rev-vdW-DF2 run on MnBi2S4 (space group R-3m) finished: formation energy = -0.48 eV per atom
PBEsol run on WMoSe2Te2 (space group Pm), freestanding sheet, 1 monolayer finished: ionization potential = 4.96 eV
MACE-MPA-0 (machine-learned potential) run on Ba2SrHfTi2O9 (space group Cmmm) finished: formation energy = -3.33 eV per atom
PBE+D3(BJ) run on CeLaTe6 (space group Amm2), freestanding sheet, 1 monolayer finished: formation energy = -0.97 eV per atom
LDA run on InGaSeTe (space group Pm) finished: volume = 28.7 Å³ per atom
MS2 run on antifluorite Na2Se, (110) surface plane, 4.8 Å thick film finished: theoretical band gap = 2.53 eV
PBE run on SnSi2CGe2 (space group I-4m2), (100) surface, 3.7 Å film (remark: doubtful) finished: density of states within about 0.2 eV of the Fermi level = 0.098 states/eV per atom
PBE run on Ga4Al3As7 (space group Cm), Bi_As center (site 3 of 7), 1 in every 21 substituted finished: theoretical widest gap near the Fermi level = 0.488 eV, theoretical gap between filled and empty levels = 0.488 eV
PBEsol run on 4H-ZnSe, (10-10) surface plane, 10.4 Å thick film finished: ionization potential = 5.56 eV [experiment: ZnSe (F-43m): ionisation energy 6.7 eV (approximate)]
SevenNet-l3i5 (machine-learned potential) run on Mn2AlB2 MAB phase, (100) surface plane, 8.7 Å thick film finished: surface energy = 2.68 J/m²
PBE run on K2PdBr4 (space group P4/mmm) finished: formation energy = -1.27 eV per atom [experiment: formation enthalpy -1.389 eV/atom (298.15 K, National Bureau of Standards selected thermochemical value)]
PBEsol run on BN (space group F-43m) finished: longitudinal speed of sound in a polycrystal = 16.04 km/s, transverse speed of sound in a polycrystal = 10.52 km/s, elastic Debye temperature = 1901 K [experiment: longitudinal speed of sound 16365 m/s (cubic, polycrystal, sintered single-phase compact), transverse speed of sound 11200 m/s (zinc blende, orientational average, inelastic X-ray scattering), Debye temperature 1700 K (zincblende, derived from infrared spectrum, infrared spectroscopy)]
HSE06@PBE run on In2Al2S5O (space group C2) finished: theoretical smallest direct gap = 1.705 eV
r2SCAN run on InAu2Bi (space group P-6m2), Ag_In center, 25% Ag-doped finished: lattice constant a = 4.416 Å, lattice constant c = 5.657 Å, mean distance from the doped site to its 6 nearest neighbours = 2.906 Å, change in volume per atom = -1.254 %
r2SCAN run on Cd5SSe4 (space group Imm2), Br_Se center (site 1 of 2), 25% Br-doped finished: lattice constant a = 4.380 Å, lattice constant b = 21.89 Å, lattice constant c = 6.208 Å, mean distance from the doped site to its 4 nearest neighbours = 2.897 Å, change in volume per atom = 5.846 %
r2SCAN run on TaW5Mo2 (space group Pm), Fe_W center (next to 2 Mo and 6 W), 1 in every 20 substituted (remark: doubtful) finished: net spin moment of the cell = 2.703 μB